Formula & Symmetry & Case & experimental value & Theory & Average volume per atom [Å³/atom] \\
\hline
half-Heusler TiNiSn & F-43m & - & volume 17.47 Å³/atom (diffraction) & r2SCAN & 17.2 \\
tetragonal SrPd$_2$Ge$_2$ & I4/mmm, tetragonal & - & - & r2SCAN & 19.9 \\
tetragonal RbLa$_2$Ti$_2$NbO$_{10}$ & P4mm, tetragonal & - & - & r2SCAN & 14.2 \\
rhombohedral Sr$_6$YRh(BO$_3$)$_6$ & R-3, rhombohedral & - & - & HSE06 & 12.4 \\
Sc3HfO & Pm-3m & no spin & - & r²SCAN+rVV10 & 18.1 \\
Zr2Co2In & P4/mbm & - & - & r2SCAN & 17.4 \\
tetragonal Fe$_3$Pt$_4$Ag & P4/mmm, tetragonal & - & - & r2SCAN & 14.5 \\
tetragonal LaGa$_2$Al$_2$ & I4/mmm, tetragonal & - & - & r2SCAN & 20.3 \\